First-principles data

ordered Sc0.5In0.25Al0.25N (P3m1, No. 156), neutral nitrogen monovacancy (next to 1 Al and 3 Sc), 32-atom simulation cell, with respect to the elemental phases by PET-OMat-S (machine-learned potential) => E_f 3.41 eV
CuPt-ordered InAlP2 (R3m), (11-20) surface, 4.1 Å film by LAK => computed energy band gap 2.56 eV [expt.: Al0.5In0.5P (alloy, F-43m): smallest direct gap = 2.69 eV (film, 5 K)]
ordered AgAl0.5Ga0.5Se2 (I-4, No. 82) by LDA => mean atomic volume 23.6 Å^3/atom
MoNbCN (P3m1, No. 156), neutral nitrogen monovacancy, 36-atom simulation cell, with respect to the elemental phases by PBE => E_f 2.65 eV
Ga6P3Sb2As (C2, No. 5), (1 0 0) surface plane, film 12.3 angstroms in thickness by HSE06@PBE => computed minimum direct band gap 1.436 eV
NbZr2CN2 (Imm2, No. 44), (0 1 0) surface plane, film 4.5 angstroms in thickness by optB88-vdW => density of states within about 0.2 eV of the Fermi energy 0.435 states/eV per atom
Fe2BaS3 (Cmcm, No. 63), (1 1 0) surface plane, film 19.8 angstroms in thickness by PBEsol (remark: doubtful) => density of states within about 0.2 eV of the Fermi energy 0.571 states/eV per atom
Hg2CdS3 (Cmc21, No. 36) by Stillinger-Weber (force field) => G_Hill 29.35 GPa, Hill Young's modulus EH 76.66 GPa, highest zone-center phonon frequency of the computed cell 362.2 1/cm, CdS–HgS mixing energy (P63mc endmembers as reference) 0.023 meV per atom, ν (Hill average) 0.306, polycrystalline longitudinal sound velocity 3.947 km s⁻¹